Simulation summary

When NaLa5Se8 (space group No. 82) is calculated with r2SCAN+rVV10, the electron mass (in the ab plane) is 0.67 m_e and the electron mass (along c) is 1.1 m_e.

We ran r2SCAN+U on lithium cobalt phosphate (LiCoPO4) (space group No. 15) and found that its electron mass (at 3° from the normal to the ab plane) is 17 m_e.

We ran r2SCAN+rVV10 on C14H12CdN6O6 (space group No. 14) and found that its electron mass (along b) is 1.7 m_e, its electron mass (at 5° from [101]) is 10 m_e and its electron mass (at 7° from [10−1]) is 33 m_e.

We ran r2SCAN+rVV10 on MgTe (space group R-3m) and found that its electron mass (in the ab plane) is 0.32 m_e and its electron mass (along c) is 0.69 m_e.

We ran r2SCAN+rVV10 on C15H24N2O4 (space group P1) and found that its electron mass (at 8° from a) is 0.96 m_e and its electron mass (at 8° from the normal to the ac plane) is 1.6 m_e.

We ran r2SCAN+rVV10 on Cs3Bi2P3S12 (space group P21/c) and found that its electron mass (along b) is 0.50 m_e.

We ran r2SCAN+rVV10 on tellurium (Te) (space group No. 148) and found that its electron mass (in the ab plane) is 0.16 m_e and its electron mass (along c) is 0.35 m_e. Experiment gives Te (P3121) an electron mass of 0.104 m_e (in the basal plane) and an electron mass of 0.07 m_e (along c).

We ran r2SCAN+rVV10 on RbAs2S4 (space group No. 2) and found that its electron mass (at 12° from b) is 0.38 m_e, its electron mass (at 27° from [111]) is 2.0 m_e and its electron mass (at 3° from [10−1]) is 3.1 m_e.

When TiGeTe6 (space group C2/m) is calculated with r2SCAN+rVV10, the electron mass (along b) is 0.20 m_e, the electron mass (at 7° from c) is 0.23 m_e and the electron mass (at 7° from the normal to the bc plane) is 1.1 m_e.

When RbEu2Br5 (space group I4/mcm) is calculated with r2SCAN+rVV10, the electron mass (in the ab plane) is 0.68 m_e and the electron mass (along c) is 6.8 m_e.

We ran r2SCAN+rVV10 on ScAlSe3 (space group No. 40) and found that its electron mass (along a) is 0.36 m_e and its electron mass (along c) is 3.4 m_e.

We ran r2SCAN+rVV10 on PuHBr2 (space group No. 194) and found that its electron mass (in the ab plane) is 21 m_e.

We ran r2SCAN+U+rVV10 on TaVI6 (space group P-31m) and found that its electron mass (in the ab plane) is 2.6 m_e and its electron mass (along c) is 4.5 m_e.

When Ba2PtO3 (space group No. 71) is calculated with r2SCAN, the electron mass (along b) is 0.14 m_e, the electron mass (along c) is 3.9 m_e and the electron mass (along a) is 9.7 m_e.

When MnPO3F·2H2O (space group P-1) is calculated with r2SCAN+U+rVV10, the electron mass (at 26° from [1−1−1]) is 0.50 m_e and the electron mass (across that direction) is 0.49 m_e.

When Tl2Ag2TeS4 (space group No. 12) is calculated with r2SCAN, the electron mass (at 18° from the normal to the bc plane) is 0.16 m_e, the electron mass (along b) is 0.19 m_e and the electron mass (at 18° from c) is 1.0 m_e.

When Co3Mn5O16 (space group No. 8) is calculated with r2SCAN+U, the electron mass (along b) is 4.8 m_e, the electron mass (at 16° from the normal to the ab plane) is 5.8 m_e and the electron mass (at 16° from a) is 35 m_e.

When ErIBr2 (space group No. 12) is calculated with r2SCAN+rVV10, the electron mass (at 3° from [101]) is 0.62 m_e, the electron mass (along b) is 0.63 m_e and the electron mass (at 4° from [10−1]) is 2.1 m_e.

We ran r2SCAN+rVV10 on C10H10Na2O8S2 (space group No. 14) and found that its electron mass (along b) is 1.1 m_e.

We ran r2SCAN on RbPbVO4 (space group No. 11) and found that its electron mass (along a) is 3.1 m_e, its electron mass (along b) is 3.7 m_e and its electron mass (normal to the ab plane) is 39 m_e.

We ran r2SCAN+rVV10 on Cs2Sr2NpS6 (space group No. 12) and found that its electron mass (along b) is 2.1 m_e, its electron mass (at 8° from the normal to the bc plane) is 4.9 m_e and its electron mass (at 8° from c) is 11 m_e.

We ran r2SCAN on RbZn2In2F7 (space group No. 155) and found that its electron mass (in the ab plane) is 0.45 m_e.

When K2PtTeS (space group No. 44) is calculated with r2SCAN+rVV10, the electron mass (along a) is 0.30 m_e, the electron mass (along c) is 0.48 m_e and the electron mass (along b) is 14 m_e.

When ZnPdO3 (space group No. 148) is calculated with r2SCAN, the electron mass (in the ab plane) is 2.0 m_e and the electron mass (along c) is 1.1 m_e.

We ran r2SCAN+U on Mn5Si4O14 (space group No. 2) and found that its electron mass (along b) is 6.5 m_e.

When C9H13Cl2N3O (space group P-1) is calculated with r2SCAN+rVV10, the electron mass (at 12° from a) is 3.2 m_e and the electron mass (at 13° from [1−10]) is 7.9 m_e.

We ran r2SCAN+U+rVV10 on RbFe2SnBr8 (space group No. 1) and found that its electron mass (along b) is 7.9 m_e.

We ran r2SCAN+rVV10 on Tl3AtBr2 (space group No. 71) and found that its electron mass (along a) is 0.30 m_e, its electron mass (along c) is 0.30 m_e and its electron mass (along b) is 0.34 m_e.

We ran r2SCAN+rVV10 on GdAuTe2 (space group No. 113) and found that its electron mass (in the ab plane) is 0.22 m_e and its electron mass (along c) is 0.62 m_e.

We ran r2SCAN+rVV10 on Rb2BaHg2Se4 (space group No. 12) and found that its electron mass (along b) is 0.18 m_e, its electron mass (at 8° from the normal to the ab plane) is 0.24 m_e and its electron mass (at 8° from a) is 0.31 m_e.

When Mn2ScTaO6 (space group No. 14) is calculated with r2SCAN+U, the electron mass (at 9° from c) is 0.96 m_e, the electron mass (at 9° from the normal to the bc plane) is 1.2 m_e and the electron mass (along b) is 1.4 m_e.

When C9H12F9OP (space group No. 161) is calculated with r2SCAN+rVV10, the electron mass (in the ab plane) is 1.4 m_e and the electron mass (along c) is 0.96 m_e.